| Crystal | Space group | Method | Volume [Å³ per atom] | measured |
|---|---|---|---|---|
| Sc₂TaC₂N | P3̄m1 | revTPSS | 11.5 | - |
| Mg₅SiAs₂ | R3̄m | r²SCAN | 21.2 | - |
| HgBiSb | Cm | r2SCAN+rVV10 | 30.3 | - |
| CoNiBe₂ | P4/mmm | r2SCAN+rVV10 | 8.5 | - |
| Li₃B₅O₈(OH)₂ | P4₁2₁2 | r²SCAN | 8.4 | volume = 8.54 Å³/atom (diffraction) |
| CaNi2F6 | P-31m | r2SCAN+U | 12.7 | - |
| Ca₇Si₃O | Cmcm | r²SCAN | 25.9 | - |
| Ta3VRe4 | Im-3m | r²SCAN | 15.6 | - |